First-principles data

At the SevenNet-0 (machine-learned potential) level, a neutral N interstitial in IrCu2 [P-3m1] (under -1.5% of biaxial strain in the (0001) plane ({111} on the underlying cubic axes), 27-atom cell, Cu-rich) shows an E_f of 1.68 eV. At the DFT-PBEsol level, the neutral Sb vacancy (V_Sb) (site 2 of 2) in Ge2BiSbTe5 [P1] (36-atom host supercell) shows an average nearest-neighbor outward relaxation at the defect site of 0.011 angstrom and a maximum atomic displacement in the host lattice of 0.579 angstrom. As measured, ZrO2 (monoclinic, P21/c) has a mean surface energy of 3.4 J/m² (surface enthalpy, anhydrous surface, averaged over facets, calorimetry on nanoparticles). At the RPBE level, monoclinic zirconia(001) surface (t_film = 10.4 Å) (remark: doubtful: it includes the strain energy of another functional's geometry) shows a γ_surf of 1.02 J m⁻². According to DFT-PBE, the (110) surface of L10 NiFe [P4/mmm] (7.1 Å film) has a calculated bandgap energy of 0.00 eV. At the PBE+D3(BJ) level, NbMoSe4 [Pmmn] shows a V/N of 20.3 Å³ per atom. At the RPBE level, a neutral Al-on-Ir antisite defect (Al_Ir) in B2 IrAl [Pm-3m] (supercell of 32 atoms, under aluminum-rich conditions) (remark: doubtful: it includes the strain energy of another functional's geometry) shows an E_f of 0.27 eV. According to PBE+D3(BJ), the neutral S vacancy (V_S) (site 5 of 5) in ordered MoTe0.75S1.25 [P1] (24-atom cell, μ_i = μ_i(pure element)) has an E_f of 3.39 eV. At the DFT-PBEsol level, LuScY2O6 [Cm] shows a formation energy from the elements of -3.52 eV atom⁻¹. Experimentally, Ni3Sn (P63/mmc) has a volume of 12.89 Å³/atom (diffraction). According to DFT-PBE, D019 Ni3Sn has a V/N of 13.0 Å³ per atom. According to DFT-PBEsol, a (10-10) film of TaMoN2 (thickness t ≈ 8 Å) has a work function Φ of 4.40 eV. Measurements on SiO2 (P41212) find a formation enthalpy of -909 kJ/mol (α-cristobalite, 298 K). According to revPBE+D3(BJ), α-cristobalite silica [P41212] (remark: doubtful: it includes the strain energy of another functional's geometry) has a formation energy from the elements of -2.70 eV atom⁻¹. According to r²SCAN+rVV10, Pb4SnS4Se [I4mm] has a hole conductivity effective mass (directional harmonic mean) of 0.202 m₀. At the DFT-PBE level, the (001) surface of FeF2 [P42/mnm] (7.1 Å film) (remark: not the ground state; doubtful: it includes the strain energy of another functional's geometry) shows a γ_surf of 0.43 J m⁻². At the WC level, the (10-10) surface of HfSi [P63/mmc] (15.9 Å film) shows a work function Φ of 4.54 eV. At the DFT-PBEsol level, ordered Cd0.2Zn0.8Te(100) surface [I-4m2] (t_film = 6.6 Å) (remark: doubtful: it includes the strain energy of another functional's geometry) shows a γ_surf of 0.33 J m⁻². At the optB88-vdW level, Pb substituting for Zr (site 3 of 3) in Zr2TiN3 [P2/m] (1 in 8) (remark: doubtful: it includes the strain energy of another functional's geometry) shows a substitution energy of 6.88 eV.